r²SCAN gives CaSn(PO4)2 [No. 12] a calculated E_g^dir of 4.52 eV.
HSE06 gives ScTaO4 (scandium orthotantalate) [No. 14] a calculated E_g^dir of 4.75 eV and a bandgap calculated with spin–orbit coupling (SOC) of 4.74 eV.
HSE06 gives Lu2Hf2O7 (lutetium hafnate) [No. 8] a calculated E_g^dir of 5.39 eV, a bandgap calculated with spin–orbit coupling (SOC) of 5.38 eV, a theoretical density of 9.97 g/cc and an energy above the convex hull of competing phases of 41 meV per atom. In the lab, Lu2Hf2O7 (defect-fluorite, Fm-3m) shows a density of 9.95 g/cm³.
HSE06 gives ordered RuSe0.25S1.75 [No. 6] a calculated E_g^dir of 2.18 eV and a bandgap calculated with spin–orbit coupling (SOC) of 1.59 eV.
HSE06 predicts that α-PbO [P4/nmm] has a calculated E_g^dir of 3.23 eV. In experiments on it, the smallest direct gap is 2.84 eV (300 K, optical absorption).
HSE06 gives SnGe5Si2 [I-4] a calculated E_g^dir of 0.98 eV, a bandgap calculated with spin–orbit coupling (SOC) of 0.67 eV, a theoretical density of 4.78 g/cc and an energy above the convex hull of competing phases of 37 meV per atom.
HSE06 gives InGaN2 [Pmc21] a calculated E_g^dir of 1.63 eV. Experiment gives In0.5Ga0.5N (alloy, wurtzite, P63mc) a band gap of 1.75 eV (film, 295 K, optical absorption).
HSE06 predicts that MgZrCl6 [No. 163] has a calculated E_g^dir of 4.99 eV.
HSE06 gives Cs2SnO3 (cesium stannate) [No. 63] a calculated E_g^dir of 4.22 eV, a theoretical density of 5.57 g/cc and an energy above the convex hull of competing phases of -36 meV per atom.
r2SCAN+rVV10 gives Ca3GeSe2S2 [Pmn21] a calculated E_g^dir of 1.08 eV.
HSE06 gives Sr3PbGa8S16 [No. 70] a calculated E_g^dir of 4.09 eV and a bandgap calculated with spin–orbit coupling (SOC) of 3.56 eV.
HSE06 predicts that Gd10Lu3Sc3O24 [No. 148] has a calculated E_g^dir of 5.13 eV and a bandgap calculated with spin–orbit coupling (SOC) of 5.05 eV.
r²SCAN gives K2Dy2Cu4Sc2S9 [No. 12] (remark: 4f levels left out) a calculated E_g^dir of 1.05 eV.
HSEsol gives Al2H6B3C3P5O20 [No. 4] a calculated E_g^dir of 6.72 eV, a theoretical density of 2.34 g/cc and an energy above the convex hull of competing phases of 21 meV per atom.
HSE06 predicts that NaAc3CdO6 [No. 167] has a calculated E_g^dir of 4.52 eV.
HSE06 gives Ba4Nb3F20 [No. 9] a calculated E_g^dir of 1.96 eV.
HSE06 predicts that Sr4Bi2ScInO12 [No. 2] has a calculated E_g^dir of 2.95 eV and a bandgap calculated with spin–orbit coupling (SOC) of 2.96 eV.
HSE06 gives CsYO2 [No. 194] a calculated E_g^dir of 4.50 eV, a bandgap calculated with spin–orbit coupling (SOC) of 4.21 eV, a theoretical density of 5.74 g/cc and an energy above the convex hull of competing phases of -25 meV per atom.
HSE06 gives Cs2MgS3 [Cc] a calculated E_g^dir of 3.41 eV.
HSE06 gives Ac2BeO4 [No. 14] a calculated E_g^dir of 5.61 eV, a bandgap calculated with spin–orbit coupling (SOC) of 5.52 eV, a theoretical density of 9.16 g/cc and an energy above the convex hull of competing phases of 20 meV per atom.
HSE06 gives CaBiO(CO3)F [C2/m] a calculated E_g^dir of 4.40 eV.
HSE06 gives Sr3GeS4 [No. 31] a calculated E_g^dir of 2.04 eV, a bandgap calculated with spin–orbit coupling (SOC) of 2.04 eV, a theoretical density of 3.59 g/cc and an energy above the convex hull of competing phases of 33 meV per atom.
HSE06+D3 predicts that PbI2 [P63/mmc] has a calculated E_g^dir of 2.88 eV, a bandgap calculated with spin–orbit coupling (SOC) of 2.01 eV, a theoretical density of 6.41 g/cc and an energy above the convex hull of competing phases of 83 meV per atom. Experimentally, PbI2 (P-3m1) has a band gap of 2.4 eV (approximate). Experimentally, PbI2 (hexagonal, P-3m1) has a band gap of 2.57 eV and a density of 6160 kg/m³ (298 K).
HSE06 predicts that ilmenite-type manganese metagermanate has a calculated E_g^dir of 3.74 eV, a theoretical density of 5.60 g/cc and an energy above the convex hull of competing phases of 9 meV per atom. In the lab, MnGeO3 (orthopyroxene (enstatite type), Pbca) shows a density of 4.777 g/cm³ (X-ray lattice constants).